| Compound | Symmetry | Case | Theory | Remark | Result | observed |
|---|---|---|---|---|---|---|
| NiAs-type molybdenum mononitride | P63/mmc | - | DFT-LDA | doubtful: the k-mesh, or the interpolation on it, may be too coarse | density of states within about 0.2 eV of the Fermi level 0.464 states/eV per atom | - |
| hexagonal MgSc7 | P-6m2 | +2.4% biaxial strain in the (0001) plane, other dimensions held | DFT (PBE) | - | density of states within about 0.2 eV of the Fermi level 1.927 states/eV per atom | - |
| tetragonal Ba2HfReO6 | P4/mmm | - | SCAN | - | density of states within about 0.2 eV of the Fermi level 0.246 states/eV per atom | - |
| hexagonal YGa2 | P6/mmm | - | DFT-LDA | - | density of states within about 0.2 eV of the Fermi level 0.436 states/eV per atom; mean Fermi velocity 6.101 10⁵ m/s | - |
| orthorhombic MgB2CGe | Pmn21 | on the lattice of CdB2CGe | DFT (PBEsol) | - | density of states within about 0.2 eV of the Fermi level 0.191 states/eV per atom | - |
| hexagonal AuPbO2 | P63/mmc | +1.6% uniaxial strain along [0001] | MS2 | - | density of states within about 0.2 eV of the Fermi level 0.368 states/eV per atom | - |
| B2 MgSc | Pm-3m | +2% uniaxial strain along [110], other dimensions held | DFT (r2SCAN) | - | density of states within about 0.2 eV of the Fermi level 1.081 states/eV per atom; mean Fermi velocity 3.576 10⁵ m/s; energy relative to the unstrained cell 3.224 meV/atom; uniaxial stress, positive in tension 2.197 GPa | - |
| orthorhombic ScVSi2 | Pmc21 | +1.5% uniaxial strain along [001] | DFT (r2SCAN) | - | density of states within about 0.2 eV of the Fermi level 0.323 states/eV per atom | - |
| CoNiSnS4 | Cm | - | DFT (r2SCAN) | - | density of states within about 0.2 eV of the Fermi level 0.309 states/eV per atom | - |
| C15 ZrZn2 | Fd-3m | - | DFT (PBE) | - | density of states within about 0.2 eV of the Fermi level 1.236 states/eV per atom | - |
| monoclinic Co2Ni | Cm | - | DFT (r2SCAN) | - | density of states within about 0.2 eV of the Fermi level 0.822 states/eV per atom; spin polarisation near the Fermi level -69.70 %; largest spin moment on one atom 1.894 μB | - |
| orthorhombic Ag5CuSn2 | Pmm2 | -3% biaxial strain in the (100) plane | DFT (r2SCAN) | - | density of states within about 0.2 eV of the Fermi level 0.258 states/eV per atom | - |
| PtMnSb | F-43m | - | DFT (PBE) | - | density of states within about 0.2 eV of the Fermi level 0.271 states/eV per atom; mean Fermi velocity 7.815 10⁵ m/s; spin polarisation near the Fermi level 72.13 %; largest spin moment on one atom 4.042 μB | ordered moment = 4.02 μB (for Mn, XMCD sum rules) |
| orthorhombic Au3Ag2In2Sn2 | Imm2 | -0.75% biaxial strain in the (100) plane | PW91 | - | density of states within about 0.2 eV of the Fermi level 0.357 states/eV per atom | - |
| RuIr | P4/mmm | - | revPBE | - | density of states within about 0.2 eV of the Fermi level 0.957 states/eV per atom; mean Fermi velocity 6.644 10⁵ m/s | - |
| Gd3InC | Pm-3m | - | DFT (PBE) | doubtful | density of states within about 0.2 eV of the Fermi level 0.413 states/eV per atom; spin polarisation near the Fermi level -15.07 % | - |
| tetragonal TiTaC2 | P4/mmm | - | RPBE | - | density of states within about 0.2 eV of the Fermi level 0.294 states/eV per atom; mean Fermi velocity 6.930 10⁵ m/s | - |
| TiReTe4 | P-6m2 | at 0.5 GPa | r²SCAN+rVV10 | - | density of states within about 0.2 eV of the Fermi level 0.492 states/eV per atom; spin polarisation near the Fermi level 38.86 %; largest spin moment on one atom 0.827 μB | - |
| hexagonal Y2Li2MgSn | P-6m2 | - | DFT-LDA | - | density of states within about 0.2 eV of the Fermi level 0.939 states/eV per atom | - |
| cubic HfTa3C4 | Pm-3m | on the lattice of Ta3NbC4 | AM05 | - | density of states within about 0.2 eV of the Fermi level 0.267 states/eV per atom | - |
| Hf4PtZn | C2/m | - | DFT (PBE) | - | density of states within about 0.2 eV of the Fermi level 0.642 states/eV per atom; shear modulus (Hill average) 56.10 GPa; Young's modulus (Hill average) 147.0 GPa; Poisson's ratio (Hill average) 0.310; longitudinal speed of sound in a polycrystal 3.861 km/s; transverse speed of sound in a polycrystal 2.025 km/s | - |
| rhombohedral CeZr | R-3m | +1.5% biaxial strain in the (0001) plane | revTPSS | - | density of states within about 0.2 eV of the Fermi level 2.250 states/eV per atom; mean Fermi velocity 2.802 10⁵ m/s | - |
| orthorhombic AgNS2 | Imm2 | - | r²SCAN+D3(BJ) | - | density of states within about 0.2 eV of the Fermi level 0.394 states/eV per atom; mean Fermi velocity 5.234 10⁵ m/s | - |
| gamma-TiAl | P4/mmm | - | DFT (PBE) | - | density of states within about 0.2 eV of the Fermi level 0.907 states/eV per atom; mean Fermi velocity 3.693 10⁵ m/s; Drude plasma energy (mean over directions) 4.817 eV; Drude plasma energy (in the basal plane) 4.983 eV; Drude plasma energy (along c) 4.466 eV; resistivity times mean free path, ρλ (mean over directions) 8.888 10⁻¹⁶ Ω m² | - |
| NaTl | Fd-3m | +3% biaxial strain in the (110) plane | PBE+D4 | - | density of states within about 0.2 eV of the Fermi level 0.424 states/eV per atom; mean Fermi velocity 6.555 10⁵ m/s; energy relative to the unstrained cell 5.635 meV/atom; mean in-plane stress, positive in tension 0.979 GPa | - |
| orthorhombic B4N3Sb | Pmm2 | - | DFT (PBE) | - | density of states within about 0.2 eV of the Fermi level 0.131 states/eV per atom | - |
| 1T-platinum diselenide | P-3m1 | - | DFT (r2SCAN) | - | density of states within about 0.2 eV of the Fermi level 0.195 states/eV per atom; mean Fermi velocity 4.506 10⁵ m/s | - |
| orthorhombic MnPtCoNi5 | Pmmm | - | DFT (PBE) | - | density of states within about 0.2 eV of the Fermi level 1.241 states/eV per atom; spin polarisation near the Fermi level -39.58 %; largest spin moment on one atom 3.105 μB | - |
| orthorhombic La2WMoN6 | Pmm2 | - | RPBE | - | density of states within about 0.2 eV of the Fermi level 0.088 states/eV per atom | - |
| L12 NbZn3 | Pm-3m | - | DFT (PBE) | - | density of states within about 0.2 eV of the Fermi level 0.357 states/eV per atom; mean Fermi velocity 5.382 10⁵ m/s; shear modulus (Hill average) 73.73 GPa; Young's modulus (Hill average) 185.4 GPa; elastic constant C11 199.1 GPa; elastic constant C12 91.34 GPa | - |
| NbWS2Se2 | P-6m2 | - | rev-vdW-DF2 | - | density of states within about 0.2 eV of the Fermi level 0.477 states/eV per atom | - |
| orthorhombic ordered Ta0.75Nb0.25C | Cmmm | -3% uniaxial strain along [010], other dimensions held | DFT (PBE) | - | density of states within about 0.2 eV of the Fermi level 0.327 states/eV per atom; energy relative to the unstrained cell 25.80 meV/atom; uniaxial stress, positive in tension -26.00 GPa | - |